Simulation summary

crystal  space group  case  experimental value  theory  remark  result
monoclinic Ta2AlLuO8  P2/m, #10  -  -  r2SCAN+rVV10  -  harmonic mean of the directional hole effective masses 2.420 m_0
monoclinic AlZn3  C2/m, #12  -  -  r²SCAN  -  calculated band gap Eg 0.00 eV
monoclinic Hg2SeS  C2/m, #12  -  -  r2SCANh+SOC  -  V/N 25.0 Å³/atom
monoclinic CuGe2As3  Cm, #8  -  -  LDA  -  N(E) within ~0.4 eV of EF 0.143 states/eV per atom
BaCaSn2Te4  P2/m  -  -  HSE06  -  calculated Eg^dir 1.518 eV; harmonic mean of the directional hole effective masses 0.278 m_0
rhombohedral magnesium iodide (MgI2)  R-3m, #166  -  -  r2SCAN+D3(BJ)  -  calculated Eg^dir 4.301 eV
RhCu5  P4/mmm  -  -  SevenNet-l3i5 (machine-learned potential)  -  wavenumber of the lowest-lying optical phonon at the Brillouin zone centre (negative if imaginary) 89.75 cm-1
rhombohedral MoVTi2C4  R3m, #160  -  -  PBEsol  -  elastic stiffness constant C33 530.5 GPa; elastic stiffness constant C44 221.8 GPa; Poisson's ratio from the Hill-averaged bulk and shear moduli 0.228; polycrystalline longitudinal sound velocity 9.585 km s⁻¹; polycrystalline transverse sound velocity 5.687 km s⁻¹; Debye temperature from elastic wave velocities 880.9 K
BaTe  Pm-3m  -  -  PET-OMAD-S (machine-learned potential)  without LO-TO splitting  highest optical phonon frequency at Γ 68 cm-1
tetragonal W3Al2Ta  P4/mmm, #123  -  -  PBEsol  -  elastic stiffness constant C33 408.2 GPa; elastic stiffness constant C44 99.75 GPa; Poisson's ratio from the Hill-averaged bulk and shear moduli 0.318; polycrystalline longitudinal sound velocity 4.974 km s⁻¹; polycrystalline transverse sound velocity 2.570 km s⁻¹; Debye temperature from elastic wave velocities 343.2 K
CaAgSeCl  R-3m  -  -  r2SCAN+D3(BJ)  -  calculated band gap Eg 2.09 eV
monoclinic Al3GaN4  C2/m, #12  under 8 GPa  Al3GaN4 (alloy, P63mc): band gap = 5.2 eV (film, doped, 295 K, photoluminescence)  HSE06  -  calculated band gap Eg 4.89 eV
rhombohedral AlGaAsSb  R3m, #160  ε_biax = -2% in the (0001) plane  -  r²SCAN  -  strain along the (0001) plane normal 0.973 %
CaC2-type strontium dicarbide  -  -  -  PBEsol+D3(BJ)  -  calculated Eg^dir 2.141 eV
orthorhombic Ge2Sn4SiC  Amm2, #38  under uniaxial strain of +0.8% in the [100] direction  -  r²SCAN  -  N(E) within ~0.2 eV of EF 0.162 states/eV per atom; strain-induced change in total energy 0.388 meV atom⁻¹; tension-positive uniaxial stress 0.709 GPa
MnCo3Ga4  P4/mmm  +1% uniaxial strain along [001]  -  r²SCAN  -  unit-cell parameter a 2.866 angstrom; c-axis length 11.81 angstrom; mass density 8.742 g/cc; average distance from each atom to its closest neighbor 2.484 angstrom; shortest Ga–neighbor distance in the first coordination shell 2.458 angstrom; maximum distance from Ga to its first-shell neighbors 2.866 angstrom
orthorhombic AgCd3Ba2Ge4  C222, #21  -  -  PET-MAD-S 1.6 (machine-learned potential)  -  wavenumber of the lowest-lying optical phonon at the Brillouin zone centre (negative if imaginary) 30.58 cm-1
tetragonal Cu2BeSiSe4  I-42m, #121  -  -  PBEsol+U  -  V/N 19.4 Å³/atom
tetragonal AlInTiHf  P4mm, #99  -  -  HSEsol  -  calculated band gap Eg 0.00 eV
tetragonal MoCaSe4  I41/a, #88  -  -  PET-OMAD-S (machine-learned potential)  -  V/N 26.3 Å³/atom
tetragonal Al3IrFe2  P4/mmm, #123  -  -  PBEsol+SOC  -  N(E) within ~0.4 eV of EF 0.769 states/eV per atom; max. atomic spin moment ms 0.582 μ_B; maximum magnitude of the site-projected orbital moment 0.043 μ_B
hexagonal NiBa  P63/mmc, #194  -  -  PBEsol  -  wavenumber of the lowest-lying optical phonon at the Brillouin zone centre (negative if imaginary) 39.99 cm-1
orthorhombic Si6Sn2CGe3  Fmm2, #42  -  -  PBEsol  -  polycrystalline transverse sound velocity 3.054 km s⁻¹; Debye temperature from elastic wave velocities 364.6 K
orthorhombic AlAgMoTi  Pmmm, #47  -  -  PBEsol  -  resistivity ρ at 300 K 21.4 μΩ-cm
tetragonal CuIrAg  P4/nmm, #129  -  -  r²SCAN  -  formation energy per atom 0.26 eV per atom
ZrCuIn  P63mc  -  -  HSE06  without LO-TO splitting  highest optical phonon frequency at Γ 214 cm-1
trigonal Ag2SrTe2  P-3m1, #164  -  -  HSE12s  -  calculated Eg^dir 1.798 eV
tetragonal Hg2ZnMgS4  I-42m, #121  in the MgCdHg2S4 lattice  -  PBEsol  without LO-TO splitting  highest optical phonon frequency at Γ 292 cm-1
orthorhombic cobalt arsenic sulfide (CoAsS)  Pmn21, #31  +1.2% shear deformation between [010] and [001]  -  TPSS  -  N(E) within ~0.2 eV of EF 0.069 states/eV per atom
orthorhombic Al5N2P3  Imm2, #44  in the Al5N2As3 lattice  -  r²SCAN  -  calculated Eg^dir 0.407 eV
monoclinic ZrAg4Te3S  Cm, #8  -  -  PBEsol  -  V/N 27.1 Å³/atom
monoclinic Pt3GeSe4Te4  Cm, #8  -  -  optB88-vdW  doubtful: it includes the strain energy of another functional's geometry  PtSeTe–GeSeTe mixing energy (P21/m endmembers as reference) -2.633 meV atom⁻¹